Computed values

orthorhombic Fr2K6Te3Se (Fmm2, orthorhombic), at the lattice parameters of Fr2Rb6Te3Se by DD-RSH-CAM -> calculated lowest direct band-gap energy E_dir 3.462 eV
monoclinic Sn2PtS4Se2 (C2/m, monoclinic), under biaxial strain of -0.5% in the (100) plane by r2SCAN50 -> calculated lowest direct band-gap energy E_dir 4.127 eV
rhombohedral InGa4As5 (R3m, rhombohedral) by DFT-HSE06 -> calculated lowest direct band-gap energy E_dir 0.818 eV [expt.: Ga0.8In0.2As (alloy, F-43m): band gap 1.13 eV (film, 300 K, direct; epitaxial single crystal on (100) GaAs, n = 1e17-1e18 cm-3, electroreflectance)]
chalcostibite CuSbS2 (Pnma, orthorhombic) by DFT-r2SCAN -> calculated lowest direct band-gap energy E_dir 0.984 eV [expt.: smallest direct gap 1.41 eV (orthorhombic chalcostibite, powder, UV-VIS-NIR diffuse reflectance)]
rhombohedral InSc3SeTe5 (R3m, rhombohedral) by HSE06+D3(BJ) -> calculated lowest direct band-gap energy E_dir 1.718 eV
trigonal KTlHfF6 (P312, trigonal) by HSEsol -> calculated lowest direct band-gap energy E_dir 6.244 eV
Mg2Cd4SeTe5 (P3m1) by r2SCANh -> calculated lowest direct band-gap energy E_dir 1.603 eV
monoclinic InGeS3 (C2/m, monoclinic) by HSE06+D3(BJ) -> calculated lowest direct band-gap energy E_dir 1.774 eV
tetragonal SrTaNO2 (P4mm, tetragonal), at the lattice parameters of BaTaNO2 by DFT-HSE06 (remark: doubtful: two programs disagree under PBEsol) -> calculated lowest direct band-gap energy E_dir 2.881 eV [expt.: unstrained SrTaNO2 (I4/mcm): optical gap 2.1 eV (powder, diffuse reflectance onset)]
monoclinic InAlBP3 (Cm, monoclinic), at the lattice parameters of InAlBAs3 by evGW0@r2SCAN -> calculated lowest direct band-gap energy E_dir 1.751 eV
monoclinic GeSiN2O (Cc, monoclinic) by DFT-r2SCAN -> calculated lowest direct band-gap energy E_dir 4.471 eV
BeZn2STe2 (P63mc), +1.5% biaxial strain in the (11-20) plane by DFT-HSE06 -> calculated lowest direct band-gap energy E_dir 1.310 eV, elastic strain energy 4.012 meV per atom, mean in-plane stress (negative in compression) 1.784 GPa
Cu3In2GaO6 (C2/m) by DFT-HSE06 -> calculated lowest direct band-gap energy E_dir 1.860 eV
trigonal MgZn2Se3 (P31m, trigonal) by GW (G₀W₀@r2SCAN) -> calculated lowest direct band-gap energy E_dir 3.052 eV
trigonal Ca3S2Te (P-3m1, trigonal), -2.25% biaxial (0001) strain at constant perpendicular cell length by DFT-PBEsol -> calculated lowest direct band-gap energy E_dir 1.709 eV
monoclinic Sc2AlGaN4 (C2/m, monoclinic), under biaxial strain of +2.4% in the (001) plane by DFT-HSE06 -> calculated lowest direct band-gap energy E_dir 2.632 eV
Cd2SSe (R3m), +3% biaxial strain in the (0001) plane by HSEsol -> calculated lowest direct band-gap energy E_dir 1.417 eV
triclinic CsTlCu2Br3Cl (P1, triclinic), under biaxial strain of +2.4% in the (001) plane by DD-RSH-CAM+SOC -> calculated lowest direct band-gap energy E_dir 5.219 eV
CsSnF2Br (Cm), +1.5% uniaxial strain along [010], other dimensions held by DD-PBE0 -> calculated lowest direct band-gap energy E_dir 5.170 eV
rhombohedral GeSiC2 (R3m, rhombohedral), uniaxial strain ∥ [0001]: -1% by DFT-HSE06 -> calculated lowest direct band-gap energy E_dir 2.984 eV
K2NaAlF6 (Fm-3m) by HSE06@PBE -> calculated lowest direct band-gap energy E_dir 9.519 eV
trigonal AlSiP (P3m1, trigonal), uniaxial strain ∥ [0001]: -3% by evGW0@PBEsol -> calculated lowest direct band-gap energy E_dir 2.317 eV
trigonal Hf2SnSe6 (P-3m1, trigonal), under biaxial strain of +0.5% in the (0001) plane by HSE06+D3 -> calculated lowest direct band-gap energy E_dir 1.845 eV, elastic strain energy 0.522 meV per atom, mean in-plane stress (negative in compression) 0.686 GPa
GaS (R3m) by r2SCAN0 -> calculated lowest direct band-gap energy E_dir 3.715 eV [expt.: GaS (P63/mmc): smallest direct gap 2.92 eV (modulated reflectance at room temperature)]
rhombohedral BaCdSe2O6 (R-3, rhombohedral), at the lattice parameters of BaSrSe2O6 by DFT-HSE06 -> calculated lowest direct band-gap energy E_dir 5.041 eV
HgGa2S2Se2 (C2), at 2 GPa by DD-RSH-CAM -> calculated lowest direct band-gap energy E_dir 2.588 eV
triclinic BiSe2 (P-1, triclinic) by rVV10 -> calculated lowest direct band-gap energy E_dir 0.430 eV
cubic Ga3AlSb4 (P-43m, cubic), under 8 GPa pressure by DFT-HSE06 -> calculated lowest direct band-gap energy E_dir 1.293 eV
Li3TaSe3S (Cm) by HSEsol -> calculated lowest direct band-gap energy E_dir 3.301 eV, hole conductivity effective mass (directional harmonic mean) 1.225 m_e
rhombohedral MgCN2 (R-3m, rhombohedral), uniaxial strain ∥ [0001]: +2% by DD-r2SCANH -> calculated lowest direct band-gap energy E_dir 7.366 eV
trigonal Sn3Mg3Se5Te (P3m1, trigonal) by CAM-B3LYP -> calculated lowest direct band-gap energy E_dir 3.487 eV
RaGaO6I (P312) by HSEsol -> calculated lowest direct band-gap energy E_dir 4.258 eV